Computed values

compound & symmetry & case & functional & remark & result & measured \\
\hline
face-centered cubic titanium (1 1 0) surface & - & 8.6 Å film & DFT (r2SCAN) & - & electron work function 3.3 eV & Ti (P63/mmc): work function 4.33 eV \\
fluorite-type Al2Cu & Fm-3m & neutral Al-on-Cu antisite, 24-atom cell & vdW-DF-C09 & - & DOS within ~0.4 eV of E$_{F}$ 0.279 states/eV per atom & - \\
Al2S3 & R-3c & (0001) surface, 10.9 Å film & optB86b-vdW & - & calculated band gap 1.4 eV & bulk Al2S3 (P61): band gap 4.1 eV \\
cadmium tin arsenide (11-20) surface & R-3m & 4.0 Å film & DFT (r2SCAN) & - & surface energy γ 0.3 J/m2 & - \\
CoAgSi2 & Pmc21 & - & DFT (PBEsol) & - & volume per atom 14 A^3/atom & - \\
TiSeTe & P3m1 & sheet, 3 layers & PBE+D3(BJ) & - & DOS within ~0.2 eV of E$_{F}$ 0.421 states/eV per atom & - \\
WMo & Cmmm & - & DFT (PBE) & - & DOS within ~0.2 eV of E$_{F}$ 0.548 states/eV per atom; average Fermi velocity 7.526 10⁵ m/s & - \\
Ge$_{2}$SbGaTe$_{5}$ & P3m1 & Pb-on-Sb substitution (Pb$_{\mathrm{Sb}}$), 1 in 4 & rev-vdW-DF2 & - & substitution energy -0.3 eV & - \\
MoSeTe & R3m & 2D sheet, 3 layers & PBE+D3(BJ) & - & energy of cleavage 0.7 J/m2 & - \\
Co$_{3}$Zn$_{2}$O$_{8}$ & P6$_{3}$mc & Cu-on-Zn substitution (Cu$_{\mathrm{Zn}}$) (4-fold site), 1 in 4 & DFT (PBEsol) & - & substitution energy 2.1 eV & - \\
Ge3N4 & I-43d & neutral Ge vacancy, 28-atom cell & DFT (PBEsol) & - & average outward relaxation of the first-neighbor shell around the defect 0.011 Å; max. displacement of host atoms 0.102 Å & - \\
MnCdV$_{2}$O$_{7}$ & C2 & - & DFT-LDA & not the ground state & magnetization M 0.5 μB per atom & - \\